CdNa₂Se₂ (space group P3m1)
functional: PET-OMAD-S (machine-learned potential)
atomic volume: 25 Å^3/atom

TaPd2Al (space group P4/mmm)
functional: optB88-vdW
atomic volume: 15 Å^3/atom

F₆PdSr (space group Fm3̄m), +2% isotropic strain within the (001) plane
functional: mBEEF
atomic volume: 21 Å^3/atom

TaW5 (space group P-1)
functional: r2SCAN
atomic volume: 16 Å^3/atom

Ir₆TiW (space group P4/mmm)
functional: mBEEF
atomic volume: 14 Å^3/atom

Ba₃S₆Ti₂ (space group I4/mmm), +0.5% isotropic strain within the (001) plane
functional: PBEsol
atomic volume: 25 Å^3/atom

TiPdGe (space group F-43m), -0.75% biaxial strain in the (110) plane
functional: revPBE0
atomic volume: 17 Å^3/atom
experimental value: unstrained TiPdGe (P-62m): volume 15.52 Å³/atom (293 K, diffraction)

O₂S₂Sb₄SeTe (space group Cm), -1% uniaxial strain parallel to [010]
functional: r²SCAN+D3(BJ)
atomic volume: 24 Å^3/atom

Au₃BaPt₂ (space group Cmmm)
functional: r2SCAN
atomic volume: 21 Å^3/atom

BaCuRh₂ (space group R3̄m)
functional: r2SCAN
atomic volume: 23 Å^3/atom

ordered W₀.₅Mo₀.₅S₂ (space group Cm)
functional: rVV10
atomic volume: 19 Å^3/atom

FeIr₅ (space group Cmmm)
functional: PBEsol
atomic volume: 14 Å^3/atom

AlO₄Sb (space group P2/c)
functional: r2SCAN
atomic volume: 10 Å^3/atom

Au2AgPdIn2 (space group P-4m2)
functional: r²SCAN+rVV10
atomic volume: 21 Å^3/atom

Mg2GaBiO6 (space group R3)
functional: HSE06
atomic volume: 11 Å^3/atom

Sc₂SiTe (space group R3m)
functional: HISS
atomic volume: 23 Å^3/atom